Calculated properties

r2SCAN run on InZnZr₆ (Pm-3, No. 200) finished: volume = 21.6 Å³ per atom
r2SCAN run on V4CrMn3 (P4/mmm) finished: volume = 12.9 Å³ per atom
r2SCAN+rVV10 run on C₆H₁₃N₁₅O₅ (P-1, No. 2) finished: volume = 8.8 Å³ per atom; vs experimental value: volume = 9.20 Å³/atom (140 K, diffraction)
r2SCAN run on LiNa₂B₅P₂O₁₄ (P2₁/m, No. 11) finished: volume = 11.8 Å³ per atom
r2SCAN run on Al₄Pd₅Ti (P4/mmm, No. 123) finished: volume = 14.5 Å³ per atom
r2SCAN run on Cu₂CaAs₂ (I4/mmm, No. 139) finished: volume = 17.8 Å³ per atom
r2SCAN+rVV10 run on Pb₃K₂Br₈ (C2/m, No. 12) finished: volume = 38.6 Å³ per atom
r2SCAN+rVV10 run on Cu₂Pb₂Br₇ (C2/m, No. 12) finished: volume = 32.3 Å³ per atom
r2SCAN run on Ru₅Hf₂MgB₂ (P4/mbm, No. 127) finished: volume = 13.5 Å³ per atom
r2SCAN run on AuSi (Cmcm, No. 63) finished: volume = 22.0 Å³ per atom
r2SCAN run on Na₂SiP₂ (Ibam, No. 72) finished: volume = 21.7 Å³ per atom
r2SCAN run on Zr3Zn4In2 (C2/m) finished: volume = 18.7 Å³ per atom